First-principles data

With r²SCAN+rVV10, we obtain for 4H-SnSe2 an enthalpy of formation of -0.44 eV per atom. Measurements on SnSe2 (P-3m1) find a formation enthalpy of -120 kJ/mol (298 K, thermochemical tables).
With r2SCAN, we obtain for orthorhombic TmZn2 in Imma an enthalpy of formation of -0.46 eV per atom.